Computed values

the reaction CH3* → CH2* + H* on Si-terminated IrSi(011) (axes b < a < c) precovered with 8.9 CH3 per nm², 1.57 nm² cell / RPBE//rev-vdW-DF2 (remark: not checked against measurements; the layer has a lower arrangement that the search missed) / reaction energy relative to isolated adsorbed species, without coadsorbate interactions -0.54 eV
addition channel of the gas-phase MoO₂Cl₂ + HF reaction leading to MoO(OH)Cl₂F / PW6B95-D3(BJ)//ωB97X-D3(BJ) (remark: not checked against measurements) / ΔH_rxn at 298 K -9.9 kJ/mol
Ru(dmbd)(CO)₃* → Ru(CH₃C(CH)C(CH₂)CH₃)(CO)₃* + H* on Ru(0001) + 3.8 NH/nm², 1.59 nm² cell, dmbd: 2,3-dimethylbutadiene / optB88-vdW//rev-vdW-DF2 (remark: the same calculation in rev-vdW-DF2 missed its lab check on clean surfaces' barriers; a ligand is bound by another atom than usual; DFT didn't follow the whole path) / intrinsic activation energy of the surface step, from the adsorbed reactant 0.71 eV
reaction Ru(Me-amd)2(CO)2* → Ru(Me-amd)(CO)2* + Me-amd* on Al-terminated RuAl(100) precovered with 14.9 Al per nm², 1.61 nm² cell, Me-amd: N,N'-dimethylacetamidinate / RPBE//rev-vdW-DF2 (remark: the surface itself rearranges; the layer is metastable; DFT didn't follow the whole path) / transition-state energy relative to the gas-phase reactant 1.66 eV
monoclinic zirconia, substitutional chlorine impurity at the oxygen site neighboring a substitutional niobium impurity at the zirconium site, charge -1, spin 1/2, on the O site with 3 Zr at a mean 2.09 Å, about C1 symmetry, nucleus: Zr with 6 O at 2.03 to 2.26 Å and 1 Cl at 2.61 Å, 3.62 Å from the atom with the most spin / PBEsol on HSE06 geometries (remark: not checked against measurements; the sign means little, as η is near 1) / ⁹¹Zr quadrupole coupling constant CQ -35.9 MHz
a-InGaZnO (In:Ga:Zn = 1:3:6), O atom (bonded to 1 In and 3 Zn; 2.11 Å from the defect) at an O vacancy (charge +2; the missing O was bonded to 1 In and 3 Zn; nearest metals Zn at 2.2 Å, Zn at 2.2 Å, Zn at 2.3 Å, In at 2.4 Å and Zn at 3.0 Å) / LAK on r2SCAN geometries (remark: such values missed their lab check; a learned potential made the glass; includes a lasting rearrangement of the glass) / NQCC C_Q for ¹⁷O 1.54 MHz
single Sc atom on freestanding pristine monolayer HfSe₂ in the 1T phase / HSE06+rVV10 on r2SCAN+rVV10 geometries (remark: not checked against measurements) / out-of-plane migration barrier through the layer from the landing site 2.51 eV
Al3 Ru2 in I4/mmm, nickel diffusing by the vacancy mechanism, on Al's site, paired with a vacancy of Al / r2SCAN / q_Bader(Ni) at the transition state -0.65 e / Ni magnetic moment at the saddle point 0.71 μB / relaxation volume at the saddle point -9.1 Å^3 / d_min(Ni-Al) at the TS 2.44 Å / d_min(Ni-Ru) at the TS 2.53 Å
P at the coincidence-site interface joining Ru(0001) to TiN(001), substituting on the most compressed Ru site, one solute atom per 1.01 nm², matched at 16:11 surface cells, rotated by 4.3°, TiN strained by 3.1% and -0.2% / r2SCAN (remark: not checked against measurements; an idealized interface, with no sites tried inside the TiN) / segregation energy from substitutional solution in bulk ruthenium (negative when the solute is bound) -0.91 eV
α-In₂Se₃-type In₂O₃ monolayer, relaxed from a polar start, fourfold metal below and sixfold above / LDA (remark: not checked against measurements; another form is lower than the polar one) / lattice parameter 3.352 Å / thickness between the outermost atomic planes 4.79 Å / height of the central anion above the average metal height 0.344 Å / vertical 2D polarization (up is positive) -20.59 pC/m / out-of-plane electrostatic potential difference Δφ, vacuum above minus below -2.325 V
the reaction CH3C(O)2CHC(CH3)O* + O* → CH3C(O)2CHC(CH2)O* + OH* on Ir(100) / RPBE//rev-vdW-DF2 (remark: not checked against measurements) / reaction energy relative to isolated adsorbed species, without coadsorbate interactions -0.67 eV
otherwise H-covered GaN(0001)-2×2 with N adatoms, reaction OH* + H* → H2O(g) (recombinative desorption) at an adatom and the nearest rest atom (N-H and Ga-OH), 1.05 nm² cell / rev-vdW-DF2//r2SCAN+rVV10 (remark: not checked against measurements; other bonds change too) / net reaction energy to the desorbed, separated products 3.28 eV / ΔEr to the adsorbed product state, prior to desorption 0.00 eV / energy required to desorb the gaseous product 3.28 eV
otherwise clean Si(001)-2×1, reaction CH3* → CH2* + H* (decomposition of an adsorbed fragment; the group's H moves to a surface Si atom that is bonded to its site, and its C atom bonds to a surface Si atom that is bonded to its site) at neighbouring atoms of two dimers in one row (Si-CH3 and Si-H), 2.36 nm² cell / r2SCAN+rVV10 (remark: this method missed its lab check on barriers; a state with two lone dangling bonds may have a lower, spin-polarized form) / Ea 1.94 eV / reverse barrier 1.74 eV
amorphous oxide of In and Zn in the atomic ratio 5:1, In atom (neighbours O at 2.03, 2.12 and 2.19 Å; H at 1.78 Å; nearest metal Zn at 3.30 Å; 1.78 Å from the defect) at an O vacancy holding one H (charge +1; as H on metal; the missing O was bonded to 4 In; nearest metals In at 2.0 Å, In at 2.4 Å, In at 2.5 Å, In at 2.7 Å and Zn at 3.1 Å) / HSE06 on r2SCAN geometries (remark: such values missed their lab check, which had only other elements; a learned potential made the glass) / indium-115 quadrupolar coupling C_Q -384 MHz / electric field gradient asymmetry parameter 0.33
(101) surface of α-cristobalite SiO₂ with 4.9 Q³ silanols per nm², reaction Y-O-H* + TiCl4 → Y-O-TiCl3* + HCl (next cycle's ligand exchange; following O-H* + YCp3 → O-Y(C5H5)2* + CpH and then O-Y(C5H5)2* + H2O → O-Y(C5H5)(OH)* + CpH and then O-Y(C5H5)(OH)* + H2O → O-Y(OH)2* + CpH; the grafted Y is bonded to three O and one OH of the surface), 1.63 nm² cell / r2SCAN+rVV10 (remark: a surface group had already gained or lost an atom, unlike in the equation; the starting fragment isn't quite the equation's) / vacuum-referenced highest occupied level of the reacted slab once any volatile product has desorbed -7.61 eV / post-reaction slab LUMO (vs. vacuum, any volatile product removed) -3.82 eV / change in slab dipole per cell along the outward normal from before to after the step, once any volatile product has left -0.32 e Å
Ge substituting for Si near the interface of SiO₂ on Si₃N₄, 0.9 Å into the amorphous SiO2 from interface 2, at a site bonded to 1 N + 3 O / TASK (remark: one site in one model; the same calculation in HSE06 missed its lab check) / (0/-2) charge transition level above the VBM of amorphous Si₃N₄ 2.78 eV
Si₀.₅Ge₀.₅(100)-(2×1) with the dangling bond of every dimer atom saturated by one Cl, surface Cl atom (bonded to Al of the adsorbate; 0.4 Å below the adsorbate-free surface's top heavy atom) beside reacted AlMe2Cl (split into CH3AlCl2 (with Cl from the slab, on Cl) and CH3 (on Si)), coverage 0.82 per nm² / r2SCAN ΔSCF on r2SCAN+rVV10 geometries (remark: its lab check passed, but had no case like this; one random arrangement of the alloy; other products may be lower) / EB(Cl 2p3/2) (adsorbate-free surface E_vac = 0, calibrated to one experimental line) 204.14 eV
interstitial H near the interface of Al2O3 on Ge(001), 3.9 Å into the Ge from interface 1, the upper (001) face of Ge against Al2O3, bonded to 2 Ge at charge +1, bonded to 1 Ge at charge -1 / HISS (remark: one site in one model; the same calculation in HSE06 missed its lab check) / effective correlation energy U for defect charge q = 0 -0.01 eV
a-InGaZnO (In:Ga:Zn = 2:3:1), O atom (bonded to 1 Ga and 2 Zn; 3.37 Å from the defect) at an O vacancy holding two H (charge 0; as two H on metals; the missing O was bonded to 2 In and 1 Ga; nearest metals Ga at 1.8 Å, In at 2.1 Å, In at 2.5 Å, Ga at 3.0 Å and Zn at 3.0 Å) / HSE06 on r2SCAN geometries (remark: such values missed their lab check; a learned potential made the glass) / NQCC C_Q for ¹⁷O 4.77 MHz
hydroxylated monoclinic HfO₂(1̄11) with 2.3 terminal and 2.3 bridging OH/nm², reaction O-H* + Mn(iPr-amd)2 → O-Mn(iPr-amd)* + HiPr-amd (first ligand exchange; iPr-amd = N,N'-diisopropylacetamidinato), 1.31 nm² cell / r2SCAN+rVV10 (remark: crowded by its periodic images) / zero-point vibrational energy (ZPVE) correction to the barrier height, measured from the adsorbed state -0.11 eV / zero-point correction to ETS, with the separated reactants as the zero of energy -0.11 eV
zincblende gallium arsenide, interstitial antimony diffusion, path: the lowest for long-range travel, charge +1 / r2SCAN (remark: a rival form or path lies close; this method missed its lab check) / migration volume (positive if pressure raises the barrier) -3.2 Å^3 / lowest slope of migration energy vs. tensile biaxial strain in the (001) plane among hop orientations 13 meV/% / dE_m/dε for in-plane biaxial strain, (001) plane (ε > 0 in tension, max. over orientations) 22 meV/% / (∂Em/∂ε)_min over orientations, uniaxial stress along [110], tension positive -48 meV/% / maximum strain derivative of the migration barrier over orientations, uniaxial stress along [110] (tensile strain positive) 69 meV/%
hydroxylated anatase TiO₂(001), OH_t density = 4.7 nm⁻² (t = terminal), reaction O-H* + O-TiF3* → (O)2TiF2* + HF (later ligand exchange; following O-H* + TiF4 → O-TiF3* + HF; the grafted Ti is bonded to one O and one OH of the surface), 1.28 nm² cell / RPBE//r2SCAN+rVV10 (remark: r2SCAN+rVV10 missed its lab check on barriers) / activation energy Ea 0.53 eV / reverse barrier from the adsorbed products 0.23 eV / overall kinetic barrier for reaction and desorption (largest cumulative climb between any state and a later one) 0.53 eV
the aqueous oxidation of the Si-H bond of SiH2(NH2)-H (a cluster model of hydrogen-rich nitride or polysilazane) by HO2⁻, 3 further explicit waters, etchant at 1 mol/L, multistep oxidation / LC-ωPBE-D3(BJ)/SMD//B3LYP-D4 (remark: this method missed its lab check; no saddle was found, so a constrained structure stands in for it) / Gibbs free energy of the first transition state (Si-O bond formation) relative to the separated reactants at 25 °C 27.2 kJ/mol
trimolybdenum silicide in Pm3̄n / RPBE on r2SCAN geometries / formation enthalpy -0.31 eV/atom [expt.: formation enthalpy -118.4 kJ/mol (298 K, thermochemical tables)]
HfZrO4 in Pc, C on O's site next to Sr on Hf's site, polar orthorhombic phase, Hf and Zr in alternate (001) planes, charge -2, at a 4-fold site of O, C1 symmetry, local vibrational mode: the only one, an asymmetric Zr-C-Hf stretch / PBEsol at r2SCAN's lattice (remark: its lab check passed, but had no case like this) / ν_harm 855 cm-1
SrZrO₃ perovskite with combined La_Sr and K_Sr substitution (1 and 1 per 8 f.u.), lowest arrangement found, stress-free, space group Pm, pseudocubic axes a ≤ b ≤ c, single domain at 0 K and fixed strain / r2SCAN+rVV10 with PBEsol's Born charges and ε∞ (remark: this method missed its lab check; the cell is polar, so this may be a frozen ferroelectric's response) / smallest principal component of the static permittivity tensor 30.5 / middle eigenvalue of ε_static 34.1 / largest principal zero-frequency dielectric constant 36.0
interstitial H in the near-interface region of the Al₂SiO₅/GaN(0001) system, 2.8 Å into the amorphous Al2SiO5 from interface 2, the N face, (000-1), of GaN against Al2SiO5, bonded to 1 O at charge +1, bonded to 1 Al at charge -1 / HISS (remark: one site in one model; a metastable level in HSE06; its depth differs with its charge; the same calculation in HSE06 missed its lab check) / Et − Ev (0/-1), GaN 1.22 eV
the aqueous conversion of [Ti(C2O4)2(H2O)3] (pentagonal bipyramidal, singlet, ligand bound by 4 carboxyl O) to [Ti(C2O4)2(H2O)2] (octahedral, singlet, ligand bound by 4 carboxyl O), balanced by liquid water; ligand, in any protonation state: oxalate / ωB97M-V/SMD//B3LYP-D4 with 12 explicit outer waters and a learned potential's vibrations (remark: not checked against measurements; unsure by about 10 kJ/mol) / standard-state Gibbs free energy change (25 °C) 21.0 kJ/mol
reactant complex of the gas-phase protolysis MoOCl₃ + (CH₃)₂NNH₂ → MoO(CH₃N(CH₃)NH)Cl₂ + HCl, doublet / ωB97X-D3(BJ) / entropy with respect to the infinitely separated reactants (298 K, 1 bar) -202.2 J/(mol K) / sum of Hirshfeld charges on the atoms of the first reactant -0.22 e / excess of spin-up over spin-down electrons on the first reactant's atoms 0.98
Si₄₀C₄₄H₆₀ model of a-SiC:H at 42 at% H, reaction Si-CH3 + CH3OH → Si-OCH3 + CH4 of one molecule with one Si-CH3 bond, at one 1.85 Å bond picked for a low transition state, with the attacked Si bonded to 4 C, and the leaving C to 3 H and 1 Si at angles of 105°, 111° and 116° to the bond / r2SCAN+rVV10 (remark: the glass is a bond-switching model) / zero-point energy correction to the pre-reaction complex energy (relative to the free gas and the empty glass) 0.09 eV / zero-point vibrational energy (ZPVE) correction to the saddle-point energy relative to the free molecule and the gas-free glass -0.08 eV / zero-point contribution to the reaction energy (referenced to the isolated molecule and the empty glass, by-product in the gas phase) 0.00 eV
amorphous In-Ga-Zn oxide (In:Ga:Zn = 1:3:2), O atom (neighbours Ga at 1.89 Å (which has 5 O), Zn at 1.99 Å (4 O), Zn at 1.99 Å (4 O), Zn at 2.00 Å (4 O)), defect-free, quenched sample 8 / r2SCAN ΔSCF (remark: not checked against measurements; a learned potential made the glass) / O 1s XPS binding energy shift vs. the mean over O atoms in the defect-free film -0.21 eV
3C-SiC in F-43m, B on Si's site next to a vacancy of Si, 3C polytype, charge -1, spin 1, about Cs symmetry, nucleus: C with 3 Si at 1.84 Å, with the most spin / PBEsol on HSE06 geometries (remark: the ground state is unsure; may be spin-contaminated) / isotropic ¹³C hyperfine coupling constant 45.5 MHz / axial component b of the carbon-13 hyperfine tensor (A∥ = a + 2b) 23.7 MHz / ∫(ρ↑ − ρ↓) dV over the atom's Voronoi cell 0.556 electrons